Simulation summary

Mo5Al (space group Cmmm) was studied in GGA-PBEsol, where its V/N equals 15.2 Å³/atom.

cotunnite (PbCl2) (space group Pnma) was studied in GGA-PBEsol, where its V/N equals 25.5 Å³/atom. Measurements on it find a volume of 25.91 Å³/atom (diffraction).

Mg2CdZn2Se5 (space group R3m, rhombohedral) was studied in PBEsol+D3(BJ), where its V/N equals 24.7 Å³/atom.

Within PET-OMat-S+D3(BJ) (machine-learned potential), In2Sb2Te3SSe2 (space group Pm) is found to have a V/N of 30.0 Å³/atom.

Sr4SeS3 (space group Cmmm, orthorhombic) was studied in r2SCAN+rVV10, where its V/N equals 28.0 Å³/atom.

Within HSE12, Sc2GaAlN4 (space group P4/mmm, tetragonal) (at 1.5 GPa) is found to have a V/N of 10.1 Å³/atom.

Within DFT-LDA, NbPt2 (space group Immm, orthorhombic) is found to have a V/N of 15.4 Å³/atom. As measured, it has a volume of 15.60 Å³/atom (diffraction).

CdAlInGeSbAs3 (space group P1, triclinic) was studied in GGA-PBEsol, where its V/N equals 26.6 Å³/atom.

Within HSE, Ag2CuTaTe4 (space group P-42m) is found to have a V/N of 31.7 Å³/atom.

In4GeBi2S (space group I-42m) was studied in HSE, where its V/N equals 33.0 Å³/atom.

Within r²SCAN, LuSb2O4Cl (space group P4/mmm) (+2.4% biaxial strain in the (100) plane) is found to have a V/N of 15.8 Å³/atom.

Li5NbO5 (space group C2/m, monoclinic) was studied in PET-OMAD-S+D3(BJ) (machine-learned potential), where its V/N equals 9.3 Å³/atom.

Within r2SCAN-L, SnGe3C2 (space group P3m1, trigonal) (at 2.5 GPa) is found to have a V/N of 16.8 Å³/atom.

Within PET-OMat-S (machine-learned potential), CuPbBi (space group F-43m, cubic) is found to have a V/N of 26.4 Å³/atom.

4H-zinc monosulfide (at 7.5 GPa) was studied in optPBE-vdW, where its V/N equals 18.7 Å³/atom. In the lab, ZnS (4-layer polytype, P63mc) at ambient pressure shows a volume of 19.81 Å³/atom (diffraction).

Within DFT-LDA, SrSeS (space group Cmcm, orthorhombic) is found to have a V/N of 25.4 Å³/atom.

Bi3S3O2 (space group I4/mmm, tetragonal) (+1.6% biaxial strain in the (001) plane) was studied in r2SCAN+D4, where its V/N equals 21.0 Å³/atom. In the lab, unstrained Bi3S3O2 (I4/mmm) shows a volume of 20.31 Å³/atom (diffraction).

Within PET-OMAD-S (machine-learned potential), RhIrCu4 (space group P4/mmm) is found to have a V/N of 12.2 Å³/atom.

Within PET-OMat-S (machine-learned potential), ZnB2O4 (space group C2/c) is found to have a V/N of 8.5 Å³/atom.

Within GGA-PBEsol, PtAu (space group Pm-3m, cubic) is found to have a V/N of 16.0 Å³/atom.

Within GGA-PBEsol, Rb2SeBr4 (space group I4/mmm, tetragonal) (-1% biaxial strain in the (110) plane) is found to have a V/N of 36.6 Å³/atom.

Within r²SCAN, PbSi3C3Sn (space group Pm, monoclinic) is found to have a V/N of 16.0 Å³/atom.

Within PET-OMat-S (machine-learned potential), Ca4SeTe3 (space group R3m, rhombohedral) is found to have a V/N of 42.5 Å³/atom.

Within PET-OMat-S (machine-learned potential), L10 AuCu (+1% uniaxial strain along [110]) is found to have a V/N of 14.9 Å³/atom. In experiments on unstrained AuCu (P4/mmm), the volume is 14.39 Å³/atom (diffraction).